trigonal TiTaN2 (titanium tantalum nitride) (P-3m1, No. 164)
functional: PET-OMAD-S (machine-learned potential)
volume: 10 Å³ per atom

rhombohedral Zr2CrN (zirconium chromium nitride) (R-3m, No. 166)
functional: r²SCAN
volume: 17 Å³ per atom

alpha-MgH2 (P42/mnm, No. 136), at 4.5 GPa
functional: TM
volume: 9 Å³ per atom
experiment: MgH2 (P42/mnm) at ambient pressure: volume = 10.27 Å³/atom (diffraction)

tetragonal CuInSn intermetallic (P42/mmc, No. 131)
functional: r²SCAN
volume: 21 Å³ per atom

tetragonal MgHg4Se4Te (I-4m2, No. 119)
functional: HISS
volume: 29 Å³ per atom

monoclinic Y4ZrTiZn6 intermetallic (C2/m, No. 12)
functional: SevenNet-l3i5 (machine-learned potential)
volume: 21 Å³ per atom

stannite Cu2ZnSiS4 (I-42m, No. 121)
functional: WC
volume: 18 Å³ per atom
experiment: Cu2ZnSiS4 (Pmn21): volume = 18.26 Å³/atom (296 K, diffraction)

monoclinic CsSrSb2As2 (Pm, No. 6)
functional: GGA-PBEsol
volume: 32 Å³ per atom